{"formula": "BaTiO3", "sg": "Amm2", "xc": "PBEsol", "lattice constant a [Å]": 3.961, "lattice constant b [Å]": 5.684, "lattice constant c [Å]": 5.706, "density [g/cm³]": 6.028, "mean distance to the nearest neighbour [Å]": 2.071, "shortest distance from O to its first shell of neighbours [Å]": 1.867, "measured": "a = 3.981, b = 5.671, c = 5.69 Å (diffraction, on the paper's own axes); BaTiO3 (P4mm): density 6 g/cm³ (300 K)"}
{"formula": "HgZn3Te4", "sg": "P3m1, No. 156", "xc": "PBE", "mean electron effective mass [electron masses]": 0.06}